{"compound": "Al4NAs3", "space_group": "No. 38", "method": "PBE", "mean atomic volume [Å³ per atom]": 19.9}
{"compound": "Fe2Co", "space_group": "No. 69", "method": "PET-OMat-S (machine-learned potential)", "mean atomic volume [Å³ per atom]": 11.5}
{"compound": "Ge3Si11", "space_group": "No. 44", "method": "r2SCAN+rVV10", "mean atomic volume [Å³ per atom]": 20.6}
{"compound": "MnReYbSb2", "space_group": "No. 156", "system": "under 1 GPa pressure", "method": "PBE", "mean atomic volume [Å³ per atom]": 22.8}
{"compound": "TiSiO4 (titanium orthosilicate)", "space_group": "No. 3", "method": "SevenNet-0+D3(BJ) (machine-learned potential)", "mean atomic volume [Å³ per atom]": 15.8}
{"compound": "B2 ScRu", "space_group": "Pm-3m", "measured": "volume 16.43 Å³/atom (diffraction)", "method": "SevenNet-l3i5 (machine-learned potential)", "mean atomic volume [Å³ per atom]": 16.6}
{"compound": "Al2LuYO6", "space_group": "No. 164", "system": "+1% isotropic strain within the (0001) plane", "method": "PBE", "mean atomic volume [Å³ per atom]": 11.7}
{"compound": "cubic perovskite calcium tin oxide", "space_group": "No. 221", "system": "under 4 GPa pressure", "measured": "CaSnO3 (Pm-3m) at ambient pressure: volume 10.97 Å³/atom (diffraction)", "method": "rigid-ion Morse (force field)", "mean atomic volume [Å³ per atom]": 12.6}
{"compound": "AlIn2As2Sb", "space_group": "No. 44", "system": "uniaxial [001] strain of +2%", "method": "LDA", "mean atomic volume [Å³ per atom]": 27.9}
{"compound": "Ti2Ni2GeSi3", "space_group": "Pm", "method": "MACE-MPA-0 (machine-learned potential)", "mean atomic volume [Å³ per atom]": 13.9}
{"compound": "ReZnSr2O6", "space_group": "No. 225", "measured": "ReZnSr2O6 (I4/m): volume 12.46 Å³/atom (diffraction)", "method": "PBEsol", "mean atomic volume [Å³ per atom]": 12.4}
{"compound": "GaPtMn2", "space_group": "No. 47", "system": "uniaxial [010] strain of +2%", "method": "MACE-MPA-0 (machine-learned potential)", "mean atomic volume [Å³ per atom]": 14.4}
{"compound": "Al (aluminum)", "space_group": "No. 191", "measured": "Al (Fm-3m): volume 16.41 Å³/atom (diffraction)", "method": "PBE", "mean atomic volume [Å³ per atom]": 17.2}
{"compound": "SnGeSb4Te8", "space_group": "No. 8", "method": "PBE", "mean atomic volume [Å³ per atom]": 34.6}
{"compound": "rutile tungsten dioxide", "measured": "WO2 (P21/c): volume 11.09 Å³/atom (diffraction)", "method": "revTPSS", "mean atomic volume [Å³ per atom]": 11.2}
{"compound": "AlIn5N6", "space_group": "No. 8", "system": "under 5 GPa pressure", "method": "GFN1-xTB (tight binding)", "mean atomic volume [Å³ per atom]": 15.6}
{"compound": "NiPtSi", "space_group": "No. 216", "system": "-3% isotropic strain within the (110) plane", "method": "PBEsol", "mean atomic volume [Å³ per atom]": 13.3}
{"compound": "BiNa3O4", "space_group": "No. 121", "measured": "BiNa3O4 (P2/c): volume 13.08 Å³/atom (diffraction)", "method": "r2SCAN", "mean atomic volume [Å³ per atom]": 16.8}
{"compound": "Ni2CoSi6", "space_group": "No. 164", "system": "+0.5% isotropic strain within the (0001) plane", "method": "PET-OMat-S (machine-learned potential)", "mean atomic volume [Å³ per atom]": 13.1}
{"compound": "Ti4Al2CP", "space_group": "P-3m1", "method": "PBEsol", "mean atomic volume [Å³ per atom]": 14.9}
{"compound": "L10 CuNi", "space_group": "No. 123", "method": "r2SCAN", "mean atomic volume [Å³ per atom]": 10.9}
{"compound": "FeCaH3", "space_group": "No. 221", "method": "PBEsol", "mean atomic volume [Å³ per atom]": 8.3}
{"compound": "Cu2TlTe2", "space_group": "I4/mmm", "system": "+1% biaxial strain in the (001) plane", "method": "PET-MAD-S 1.6 (machine-learned potential)", "mean atomic volume [Å³ per atom]": 25.0}
{"compound": "Cu2ScLaO4", "space_group": "No. 12", "method": "SevenNet-0 (machine-learned potential)", "mean atomic volume [Å³ per atom]": 15.6}